Calculations on rhombohedral K3CuTe2 (potassium copper telluride) (space group R-3c, no. 167) with r2SCAN+rVV10 yield a cell volume per atom of 39.7 Å³/atom. Calculations on monoclinic Cd3As2O6 (space group C2/m, no. 12) with r2SCANh yield a cell volume per atom of 17.7 Å³/atom. Calculations on tetragonal K2VO(P2O7) (space group P4bm, no. 100) with r2SCAN+U yield a cell volume per atom of 14.3 Å³/atom. Measurements on it find a volume of 14.28 Å³/atom (diffraction). With HSEsol, we obtain for aluminium nitride a cell volume per atom of 10.2 Å³/atom. When it is measured, the volume is 10.43 Å³/atom (diffraction).